First-principles data

At the r²SCAN level, SiGe (No. 160) (+0.5% (0001) biaxial strain) (remark: without LO-TO splitting) shows a maximum zone-center phonon frequency (no LO-TO splitting) of 464 cm^-1. Experiment gives Si0.5Ge0.5 (diamond-type random alloy, Fd-3m) a highest zone-centre phonon of 490 cm⁻¹ (film, 300 K, Raman scattering).
At the HSE level, GaAlAs₂ (No. 115) shows a calculated Eg of 1.99 eV.
According to GGA-PBE, Ba2HfS4 (I4/mmm) (+0.75% biaxial strain in the (100) plane) has a mean atomic volume of 28.1 Å3/atom.
According to vdW-DF-C09, Zn₂Sc₂S₅ (No. 164) has a me* of 0.39 m0.
According to GGA-PBE, SnReSe4 (P2/m) has a density of states N(E) averaged over approximately EF ± 0.2 eV of 0.566 states/eV per atom, a spin polarisation of the electronic states near the Fermi level of 24.81 % and a largest on-site spin moment of 0.982 Bohr magnetons.
According to GGA-PBEsol, PbBi (No. 221) has a mean atomic volume of 30.2 Å3/atom.
According to PET-OMat-S (machine-learned potential), MnCoPt₂ (No. 47) (ε_[100] = -3.6%, uniaxial) has a strain energy Es of 28.92 meV atom⁻¹ and a longitudinal stress in uniaxial tension (+) or compression (−) of -22.29 GPa.
According to CHGNet 0.3.0 (machine-learned potential), AlGaV2Se8 (C2) (-1.5% biaxial strain in the (001) plane) (remark: doubtful: it relaxed to a cell whose proportions differ from the given one's by over 8%) has a mean atomic volume of 28.2 Å3/atom.
At the GGA-PBEsol level, LiAg7 (Fm-3m) shows a lowest optical phonon frequency at Γ (imaginary shown as negative) of 61.32 cm^-1.
According to r²SCAN, La₂SnN₂S₂ (No. 187) has a mean atomic volume of 20.5 Å3/atom.
According to HSEsol, SnSi7C8 (R3m) has a calculated lowest direct band-gap energy E_dir of 2.940 eV.
According to r²SCAN, Y₂NiSiS₆ (No. 123) has a formation enthalpy of -1.01 eV per atom.
According to LDA, MoSeTe (No. 187) (+1.5% (0001) biaxial strain) has a strain energy Es of 5.950 meV atom⁻¹ and a direction-averaged in-plane stress σip (positive for tension) of 2.798 GPa.
According to revPBE, HfSi₅N₈ (No. 82) (remark: doubtful: it includes the strain energy of another functional's geometry) has a formation enthalpy of -0.72 eV per atom.
According to GGA-PBEsol, MgCdSSe (No. 160) (ε_[11-20] = +1.5%, uniaxial) has a calculated lowest direct band-gap energy E_dir of 1.535 eV.
At the GGA-PBE level, Pt₃Cd₃SnSb (No. 6) (+1% (100) biaxial strain) shows a mean atomic volume of 21.5 Å3/atom.
According to LDA, K2Te (Fm-3m) (+6.75% shear strain between [001] and [110]) (remark: doubtful) has a hole effective mass (harmonic mean over directions) of 2.064 m0.
At the SevenNet-0 (machine-learned potential) level, TiRuO₄ (No. 113) shows a mean atomic volume of 10.9 Å3/atom.
At the GGA-PBEsol level, PbZr₃O₄F₆ (No. 225) ((001)-plane biaxial strain: +1.5%, cell clamped out of plane) (remark: doubtful) shows a strain energy Es of 5.125 meV atom⁻¹.
At the PBE+D3(BJ) level, alpha-germanium nitride (ε_[0001] = +3.6%, uniaxial) shows a me* of 0.25 m0.
At the LDA level, CSn₃ (No. 6) shows a density of states N(E) averaged over approximately EF ± 0.4 eV of 0.387 states/eV per atom.
At the MEAM (force field) level, MnFe₃ (No. 25) (-1.6% (010) biaxial strain) shows a mean atomic volume of 11.7 Å3/atom.
At the GGA-PBE level, TaSe₄ (No. 124) (remark: without LO-TO splitting) shows a maximum zone-center phonon frequency (no LO-TO splitting) of 220 cm^-1.
According to GGA-PBE, B19 WIr (Pmma) has a mean atomic volume of 15.0 Å3/atom. When it is measured, the volume is 14.78 Å³/atom (diffraction).
At the GGA-PBEsol level, SnWO₅ (No. 107) (under 20 GPa) shows a lattice parameter a of 5.261 angstrom, a c of 7.417 angstrom, a theoretical density of 6.189 g/cm³, an average nearest-neighbour interatomic distance of 1.811 angstrom, a d_min(Sn–first shell) of 1.931 angstrom and a maximum distance from Sn to its first-shell neighbors of 1.955 angstrom.
At the GGA-PBEsol level, Cd₆Se₅Te (No. 8) (+0.75% (010) biaxial strain) shows a mean atomic volume of 29.4 Å3/atom.
At the GGA-PBE level, MgAl (No. 10) (uniaxially strained by +1% along [001], zero transverse strain) shows a density of states N(E) averaged over approximately EF ± 0.2 eV of 0.453 states/eV per atom.
According to GGA-PBE, Nd₃Ni₁₃B₂ (No. 191) has a lattice parameter a of 5.018 angstrom and a c of 10.92 angstrom. In experiments on it, a = 5.026, c = 10.959 Å (298 K).
At the LDA level, RuCu (Cmmm) shows a mean atomic volume of 12.5 Å3/atom.
According to PET-MAD-S 1.6 (machine-learned potential), Mg₂PCl (No. 156) (remark: without LO-TO splitting) has a maximum zone-center phonon frequency (no LO-TO splitting) of 352 cm^-1.
At the GFN1-xTB (tight binding) level, SiSn (No. 221) shows a GH of 28.20 GPa, an E_VRH of 79.86 GPa, a relative energy vs. the Pmma polymorph of -31.31 meV atom⁻¹ and a Poisson's ratio (Hill) of 0.416.
According to PBE+D3(BJ), BaCd₂P₂ (No. 164) (-1.6% (0001) biaxial strain) has a mean atomic volume of 24.9 Å3/atom.